First-principles data

Formula & Space group & Case & Functional & Remark & Top optical phonon [cm⁻¹] & observed \\
\hline
ReNi5 & P-62m & - & DFT-HSE06 & without LO-TO splitting & 285 & - \\
Ga$_{3}$Al$_{4}$As$_{7}$ & I$\bar{4}$m2, #119 & - & DFT-PBEsol & without LO-TO splitting & 386 & - \\
Au$_{3}$Sn & Pmmn, #59 & - & DFT-r2SCAN & without LO-TO splitting & 135 & - \\
SnGeN$_{2}$ & I$\bar{4}$2d, #122 & - & DFT-r2SCAN & without LO-TO splitting & 798 & - \\
B2 MnPd & - & sheared by +5.4% between the [110] and [001] axes & DFT-HSE06 & not the ground state; without LO-TO splitting & 219 & - \\
LaFe$_{2}$SiP & I4mm, #107 & - & DFT-r2SCAN & without LO-TO splitting & 425 & - \\
RbCrF$_{6}$ & R$\bar{3}$, #148 & -3.6% biaxial strain in (0001), no Poisson relaxation & MACE-MPA-0 (machine-learned potential) & without LO-TO splitting & 573 & - \\
CuHg$_{2}$InS$_{4}$ & Cm, #8 & constrained to the CuHg$_{2}$InSe$_{4}$ lattice & DFT-r2SCAN & doubtful: this method may have relaxed the cell to another structure than the given one; without LO-TO splitting & 278 & - \\
SnGe5C2 & R3m & +1.5% biaxial strain in the (0001) plane, other dimensions held & DFT-r2SCAN & without LO-TO splitting & 861 & - \\
full-Heusler CrFe$_{2}$Ga & - & - & DFT-r2SCAN & doubtful; without LO-TO splitting & 273 & - \\
GaAl4N2As3 & I-4m2 & - & DFT-PBEsol & without LO-TO splitting & 530 & - \\
Nb$_{2}$WMo & P4mm, #99 & - & DFT-HSE06 & without LO-TO splitting & 265 & - \\
β-tin & - & -2.4% uniaxial strain parallel to [100] & DFT-r2SCAN & without LO-TO splitting & 126 & unstrained Sn (β-Sn, I41/amd): highest zone-centre phonon 132.5 cm⁻¹ (Γ5 mode, neutron scattering) \\
La$_{2}$Pd$_{2}$O$_{5}$ & P4$_{2}$/m, #84 & sheared by +3% between the [001] and [110] axes & DFT-PBEsol & without LO-TO splitting & 557 & - \\
Be$_{2}$CuScTe$_{4}$ & I$\bar{4}$2m, #121 & - & PET-OMat-S (machine-learned potential) & without LO-TO splitting & 442 & - \\
CaRh$_{2}$GaSi & I4mm, #107 & under 5 GPa & DFT-PBEsol & without LO-TO splitting & 395 & - \\
silicon dioxide & P2$_{1}$/c, #14 & - & DFT-r2SCAN & without LO-TO splitting & 1216 & SiO2 (P42/mnm): highest zone-centre phonon 966.2 cm⁻¹ (Raman) \\
NbV3Pd8 & C2/m & - & DFT-PBEsol & without LO-TO splitting & 233 & - \\
Rb3Bi3Te2SSe3 & Cm & - & DFT-r2SCAN & without LO-TO splitting & 202 & - \\
Pd$_{3}$Au & I4/mmm, #139 & under 4 GPa & DFT-PBEsol & without LO-TO splitting & 222 & - \\
yttrium titanium molybdenum oxide Y2TiMoO8 & I-4 & - & DFT-HSE06 & without LO-TO splitting & 918 & - \\
In4AuCu & I422 & - & DFT-PBEsol & without LO-TO splitting & 177 & - \\
GaMoO$_{4}$F & P4/nmm, #129 & under 8 GPa & HSE12s & without LO-TO splitting & 1092 & - \\
KMgPCl$_{6}$ & P312, #149 & biaxially strained by +2.4% in the (10$\bar{1}$0) plane & DFT-PBEsol & without LO-TO splitting & 369 & - \\